Computed values

r²SCAN gives tetragonal Cd2SO (P4/mmm, no. 123) an a-axis length of 3.650 Å, a c lattice constant of 5.034 Å, a ρ of 6.756 g/cm^3, a mean nearest-neighbor separation of 2.517 Å, a minimum distance from O to its nearest neighbors of 2.517 Å and a longest O–neighbour distance in the first coordination sphere of 2.581 Å.
GGA-PBE predicts that rhombohedral NiCo2RuSi8 (R3m, no. 160) has an a-axis length of 3.808 Å, a c lattice constant of 38.67 Å, a ρ of 5.152 g/cm^3 and a mean nearest-neighbor separation of 2.317 Å.
GGA-PBEsol predicts that tetragonal Ni9PtFeMn (P4mm, no. 99) (-0.8% biaxial strain parallel to (110)) has an a-axis length of 3.531 Å, a c lattice constant of 10.52 Å, a ρ of 10.56 g/cm^3, a mean nearest-neighbor separation of 2.458 Å, a minimum distance from Fe to its nearest neighbors of 2.441 Å and a longest Fe–neighbour distance in the first coordination sphere of 2.514 Å.
GGA-PBE gives orthorhombic Ga3Fe2Ca (Cmcm, no. 63) an a-axis length of 9.858 Å, a unit cell dimension b of 8.162 Å and a c lattice constant of 5.116 Å.
GGA-PBE predicts that monoclinic ordered Ge0.5Si2.5N4 (Pm, no. 6) (-1.5% biaxial strain parallel to (001)) has an a-axis length of 7.600 Å, a unit cell dimension b of 2.911 Å, a c lattice constant of 7.778 Å, a ρ of 3.594 g/cm^3, a mean nearest-neighbor separation of 1.740 Å and a minimum distance from Si to its nearest neighbors of 1.724 Å.
GGA-PBE gives tetragonal Mn4DyGe8 (I4/mmm, no. 139) an a-axis length of 8.848 Å and a c lattice constant of 5.266 Å.
PBE+U gives triclinic Fe3MnLi4O8 (P-1, no. 2) an a-axis length of 5.897 Å, a unit cell dimension b of 5.919 Å and a c lattice constant of 6.002 Å.
GGA-PBEsol gives layered perovskite Sr2MoO4 (I4/mmm) (-2.4% uniaxial strain along [110]) an a-axis length of 3.854 Å, a c lattice constant of 12.85 Å, a ρ of 5.834 g/cm^3, a mean nearest-neighbor separation of 2.114 Å, a minimum distance from Mo to its nearest neighbors of 1.927 Å and a longest Mo–neighbour distance in the first coordination sphere of 2.103 Å. Experimentally, unstrained Sr2MoO4 (K2NiF4 type, tetragonal, I4/mmm) has a = 3.917, c = 12.859 Å (powder X-ray diffraction).
r²SCAN gives rhombohedral TlGeI3 (R3m, no. 160) (+1.6% [0001] uniaxial strain) an a-axis length of 8.227 Å, a c lattice constant of 11.31 Å, a ρ of 4.943 g/cm^3, a mean nearest-neighbor separation of 2.887 Å, a minimum distance from Ge to its nearest neighbors of 2.746 Å and a longest Ge–neighbour distance in the first coordination sphere of 3.364 Å.
DFT-LDA predicts that InGa2Al2P5 (Imm2) (-3.6% biaxial strain in the (010) plane) has an a-axis length of 3.747 Å, a unit cell dimension b of 3.995 Å, a c lattice constant of 26.54 Å, a ρ of 3.872 g/cm^3, a mean nearest-neighbor separation of 2.322 Å and a minimum distance from Al to its nearest neighbors of 2.308 Å.
GGA-PBEsol predicts that tetragonal ordered In0.5Al0.5P (P-4m2, no. 115) (+1% [001] uniaxial strain) has an a-axis length of 3.994 Å, a c lattice constant of 5.718 Å, a ρ of 3.709 g/cm^3, a mean nearest-neighbor separation of 2.423 Å, a minimum distance from P to its nearest neighbors of 2.388 Å and a longest P–neighbour distance in the first coordination sphere of 2.528 Å.
GGA-PBEsol predicts that orthorhombic In4Te2SeS (Fmm2, no. 42) (1 GPa) has an a-axis length of 6.918 Å, a unit cell dimension b of 11.22 Å, a c lattice constant of 11.11 Å, a ρ of 6.358 g/cm^3, a mean nearest-neighbor separation of 2.807 Å and a minimum distance from In to its nearest neighbors of 2.505 Å.
GGA-PBE gives tetragonal TiZrPb2O6 (P4mm, no. 99) (-2% biaxial strain parallel to (001)) an a-axis length of 5.547 Å, a c lattice constant of 4.757 Å, a ρ of 7.369 g/cm^3, a mean nearest-neighbor separation of 2.027 Å, a minimum distance from O to its nearest neighbors of 1.740 Å and a longest O–neighbour distance in the first coordination sphere of 2.094 Å.
PBE+U gives orthorhombic V3CsF10 (Pmma, no. 51) an a-axis length of 7.955 Å, a unit cell dimension b of 7.402 Å and a c lattice constant of 6.734 Å.
rev-vdW-DF2 predicts that trigonal GeBi2Sb2Te7 (P-3m1, no. 164) (-3.6% biaxial strain parallel to (0001)) has an a-axis length of 4.190 Å, a c lattice constant of 24.72 Å, a ρ of 7.188 g/cm^3, a mean nearest-neighbor separation of 3.023 Å, a minimum distance from Bi to its nearest neighbors of 3.043 Å and a longest Bi–neighbour distance in the first coordination sphere of 3.229 Å.
GGA-PBEsol gives fluorite-type CuAl2 (Fm-3m, no. 225) (+0.5% biaxial strain parallel to (111)) an a-axis length of 5.743 Å, a ρ of 4.120 g/cm^3, a mean nearest-neighbor separation of 2.479 Å, a minimum distance from Cu to its nearest neighbors of 2.479 Å, a longest Cu–neighbour distance in the first coordination sphere of 2.490 Å and an ε⊥ (normal to the (111) plane) of -0.301 %. Experimentally, unstrained CuAl2 (θ, I4/mcm) has a density of 4.36 g/cm³.
GGA-PBEsol predicts that ScTaO4 (Cmc21) has an a-axis length of 3.718 Å, a unit cell dimension b of 15.72 Å, a c lattice constant of 5.199 Å, a ρ of 6.338 g/cm^3 and a mean nearest-neighbor separation of 1.957 Å.
GGA-PBE predicts that orthorhombic CaRbBr2I (Pmma, no. 51) has an a-axis length of 8.457 Å, a unit cell dimension b of 5.705 Å, a c lattice constant of 8.494 Å, a ρ of 3.341 g/cm^3, a mean nearest-neighbor separation of 3.082 Å and a minimum distance from Rb to its nearest neighbors of 3.697 Å.
GGA-PBEsol predicts that Mg4Ir10CoNiB4 (P4/m) (-1.2% biaxial strain in the (001) plane) has an a-axis length of 9.203 Å, a c lattice constant of 2.911 Å, a ρ of 14.69 g/cm^3, a mean nearest-neighbor separation of 2.266 Å, a minimum distance from Co to its nearest neighbors of 2.526 Å and a longest Co–neighbour distance in the first coordination sphere of 2.526 Å.
DFT-LDA gives tetragonal RuZrSr2O6 (P4/mbm, no. 127) an a-axis length of 5.527 Å, a c lattice constant of 8.091 Å, a ρ of 6.228 g/cm^3, a mean nearest-neighbor separation of 2.100 Å, a minimum distance from Zr to its nearest neighbors of 2.040 Å and a longest Zr–neighbour distance in the first coordination sphere of 2.064 Å.
r²SCAN gives orthorhombic InYBa2Se5 (Cmc21, no. 36) an a-axis length of 4.289 Å, a unit cell dimension b of 19.00 Å, a c lattice constant of 13.43 Å, a ρ of 5.301 g/cm^3, a mean nearest-neighbor separation of 2.812 Å and a minimum distance from Ba to its nearest neighbors of 3.274 Å. In experiments on it, a = 4.252, b = 18.74, c = 13.271 Å (153 K, diffraction, on the paper's own axes).
GGA-PBEsol gives trigonal AlLiS2 (P3m1, no. 156) an a-axis length of 3.754 Å, a c lattice constant of 6.389 Å, a ρ of 2.088 g/cm^3, a mean nearest-neighbor separation of 2.229 Å, a minimum distance from S to its nearest neighbors of 2.129 Å and a longest S–neighbour distance in the first coordination sphere of 2.571 Å.
GGA-PBE gives orthorhombic InAlPBi (Pmm2, no. 25) an a-axis length of 4.283 Å, a unit cell dimension b of 4.396 Å, a c lattice constant of 6.234 Å, a ρ of 5.401 g/cm^3 and a mean nearest-neighbor separation of 2.579 Å.
GGA-PBE predicts that hexagonal ordered Ta0.5Nb0.5C (P-6m2, no. 187) (+1.6% biaxial strain parallel to (0001)) has an a-axis length of 3.771 Å, a c lattice constant of 4.402 Å, a ρ of 9.121 g/cm^3, a mean nearest-neighbor separation of 2.177 Å, a minimum distance from C to its nearest neighbors of 2.177 Å and a longest C–neighbour distance in the first coordination sphere of 2.201 Å.